Cl5 H6 Se1 Sn2 Ta1 (No. 36); HSE06+D3; theoretical smallest direct gap: 3.466 eV
C34H20F4O2 (P-1), at 4.5 GPa; mBEEF; theoretical smallest direct gap: 1.090 eV
C6H10Cl4N4Pt (No. 2), at 1 GPa; r²SCAN+D3(BJ); theoretical smallest direct gap: 2.711 eV
Mg2 S1 Se4 Te1 Zn4 (No. 8); PBEsol; theoretical smallest direct gap: 1.419 eV
Mg8 S1 Se7 (No. 156), biaxially strained by -1.5% in the (0001) plane; evGW0@r²SCAN; theoretical smallest direct gap: 4.505 eV
As2 Ba1 Ge1 O8 (No. 12), biaxially strained by -0.8% in the (001) plane; v2-sregTM; theoretical smallest direct gap: 3.408 eV
B2 Ge2 H12 N2 (No. 14), at 4 GPa; optB86b-vdW; theoretical smallest direct gap: 3.479 eV
C16H10CdN4O2 (No. 2); HSE12s; theoretical smallest direct gap: 3.280 eV; hole mass (harmonic mean over directions): 2.410 m_e
Cs4 K2 P1 Sb1 (No. 187); HSE06; theoretical smallest direct gap: 0.854 eV
Li3PO4 (Pnma), +2% biaxial strain in the (010) plane; HSE06; theoretical smallest direct gap: 7.692 eV [expt.: unstrained Li3PO4 (Pnma): optical gap = 8.16 eV (single crystal, 293 K, optical absorption edge at K = 100 cm-1)]
Ge1 O8 Sn3 (No. 10); PBE0@PBE; theoretical smallest direct gap: 3.409 eV
Cd2 S3 Se1 Zn2 (No. 25); CAM-B3LYP; theoretical smallest direct gap: 4.920 eV; median energy of the optical transitions: 9.690 eV
Ag1 Li1 N2 Sn1 (No. 115); HSE06; theoretical smallest direct gap: 0.255 eV
Al1 O6 Sb1 Zn2 (No. 146); HSE06; theoretical smallest direct gap: 3.922 eV; hole mass (harmonic mean over directions): 2.803 m_e
C11H20N2O3 (No. 1); rVV10; theoretical smallest direct gap: 4.700 eV
B2 magnesium oxide; rSCAN; theoretical smallest direct gap: 4.540 eV [expt.: MgO (Fm-3m): band gap = 7.83 eV]